{"formula": "hexagonal boron nitride", "case": "uniaxially strained by -0.8% along [11-20]", "experiment": "unstrained BN (hexagonal, AA' stacking, P63/mmc): highest zone-centre phonon 1366 cm⁻¹ (Raman spectroscopy)", "xc": "GFN1-xTB (tight binding)", "remark": "without LO-TO splitting", "ω_max(Γ) [cm⁻¹]": 1278}
{"formula": "Cd3 Ga1 N1", "sg": "No. 221", "case": "same cell size and shape as Zn3GaN", "xc": "DFT (PBEsol)", "average nearest-neighbor distance ⟨d_NN⟩ [Å]": 2.232, "average Cd-site bond length (2 nearest neighbors) [Å]": 2.062}
{"formula": "Al1 Ga3 N4", "sg": "No. 156", "case": "under biaxial strain of +2% in the (0001) plane", "xc": "PET-MAD-S 1.6 (machine-learned potential)", "cell volume per atom [A^3/atom]": 11.5}
{"formula": "B3 N1 P2", "sg": "No. 156", "case": "uniaxially strained by +0.75% along [11-20]", "xc": "DFT (PBE)", "cell length a [Å]": 3.016, "unit cell dimension c [Å]": 15.02, "volumetric mass density [g cm⁻³]": 3.026, "average nearest-neighbor distance ⟨d_NN⟩ [Å]": 1.776, "d_min(P–first shell) [Å]": 1.880, "longest P–neighbour distance in the first coordination sphere [Å]": 1.976}
{"formula": "Ag1 Cl6 Cs2 Y1", "sg": "No. 123", "case": "P4/mmm-ordered, unlike-pair fraction 67%", "xc": "DFT (PBEsol)", "cell volume per atom [A^3/atom]": 29.7}
{"formula": "hafnium(IV) nitride", "sg": "No. 220", "xc": "DFT (PBEsol)", "directional harmonic mean hole mass ⟨1/m_h*⟩⁻¹ [m₀]": 1.259}
{"formula": "Hf2 Ni1 Pt1 Si2", "sg": "No. 11", "xc": "DFT (PBEsol)", "heat of formation [eV atom⁻¹]": -1.07}
{"formula": "lanthanum oxide", "sg": "No. 164", "case": "(10-10)-plane biaxial strain: +2.4%, cell clamped out of plane", "xc": "DFT-LDA", "frequency of the lowest Γ-point optical mode (negative values denote imaginary frequencies) [cm⁻¹]": 100.2}